{"compound": "CrSb2S4Br", "space_group": "C2/m", "method": "HSE06", "calculated band gap [eV]": 1.66}
{"compound": "Sr5Au2O8", "space_group": "I4/mmm", "method": "r2SCAN", "E_form [eV/atom]": -2.20}
{"compound": "Y2GeCl2", "space_group": "R-3m", "system": "temperature: 600, bands: hse06", "method": "Boltzmann transport at a constant relaxation time (r2SCAN's bands fitted to HSE06's, with spin-orbit coupling)", "undoped Seebeck coefficient at 600 K [μV K⁻¹]": -283}
{"compound": "cubic Ba2FeTaO6", "space_group": "Fm-3m", "method": "r2SCAN", "atomic volume [Å³/atom]": 13.4}
{"compound": "orthorhombic ScNbB3", "space_group": "Cmcm", "method": "r2SCAN", "intrinsic resistivity at 300 K [μΩ-cm]": 13.5}
{"compound": "LiTi3Al4", "space_group": "P4/mmm", "method": "PBEsol", "magnetization M [Bohr magnetons per atom]": 0.00}
{"compound": "tetragonal BiThTe", "space_group": "P4/nmm", "method": "PBEsol", "intrinsic resistivity at 300 K [μΩ-cm]": 16.1}
{"compound": "monoclinic RbNaNb2O6", "space_group": "Pm", "method": "r2SCAN", "ρ [g/cc]": 4.97, "E_coh per atom [eV/atom]": 5.88}
{"compound": "Ti3InH", "space_group": "R-3m", "method": "r2SCAN", "E_form [eV/atom]": -0.31}
{"compound": "tetragonal KNaB10C2", "space_group": "I4mm", "method": "r2SCAN, of the electrons alone, at long wavelengths", "n": 2.369, "birefringence magnitude": 0.071}
{"compound": "BaZrTeO6", "space_group": "P312", "method": "r2SCAN", "atomic volume [Å³/atom]": 16.2}
{"compound": "In4SiP", "space_group": "P-3m1", "method": "r2SCAN", "hyperbolic window width ΔE [eV]": 0.13, "C*": 3, "color coordinate L*": 92, "a*": 1, "b*": 2, "lowest plasma energy ħω_p over all polarisations [eV]": 1.97}
{"compound": "monoclinic Y2Ti2O7", "space_group": "P21", "experiment": "Y2Ti2O7 (Fd-3m): formation enthalpy = -3870 kJ/mol (powder, 298.15 K, oxide melt solution calorimetry)", "method": "r2SCAN", "E_form [eV/atom]": -3.65}
{"compound": "hexagonal ThPt2", "space_group": "P6/mmm", "method": "PBE", "ρ [g/cc]": 15.59, "E_compound − E_competing phases [meV atom⁻¹]": 239, "E_coh per atom [eV/atom]": 6.78, "total DOS at the Fermi energy [per eV per atom]": 1.20}
{"compound": "tetragonal ZrOS", "space_group": "P4/nmm", "method": "HSE06", "calculated band gap [eV]": 1.66}
{"compound": "KAgO2", "space_group": "Cmcm", "method": "r2SCAN+rVV10", "magnetization M [Bohr magnetons per atom]": 0.00}
{"compound": "cubic CaIrSb", "space_group": "F-43m", "method": "PBEsol", "magnetization M [Bohr magnetons per atom]": 0.00}
{"compound": "YbGaAl", "space_group": "P-3m1", "method": "phonons alone in r2SCAN, at 300 K", "electron MFP at 300 K from r²SCAN [nm]": 23.3}
{"compound": "AlGeSe", "space_group": "R-3m", "method": "optB86b-vdW", "magnetization M [Bohr magnetons per atom]": 0.00}
{"compound": "orthorhombic Cs2PtP2", "space_group": "Pmma", "method": "r2SCAN", "magnetization M [Bohr magnetons per atom]": 0.00}
{"compound": "Ba2In2O5", "space_group": "Ima2", "experiment": "volume = 16.97 Å³/atom (diffraction)", "method": "r2SCAN", "atomic volume [Å³/atom]": 17.0}
{"compound": "orthorhombic NbSF3", "space_group": "Imm2", "method": "r2SCAN+D4", "ρ [g/cc]": 2.97, "E_compound − E_competing phases [meV atom⁻¹]": 150}
{"compound": "tetragonal PtGe2O6", "space_group": "P42/mnm", "method": "r2SCAN", "magnetization M [Bohr magnetons per atom]": 0.00}
{"compound": "hexagonal Cr2Be3B", "space_group": "P63/mmc", "method": "the learned potential PET-OMATPES, at its own relaxed structure and not DFT's", "MLIP-relaxed volume [Å³/atom]": 8.18, "E_f (MLIP energies, MLIP-relaxed geometries) [eV/atom]": -0.303, "MLIP energy above competing phases (MLIP-relaxed structures) [meV atom⁻¹]": 26}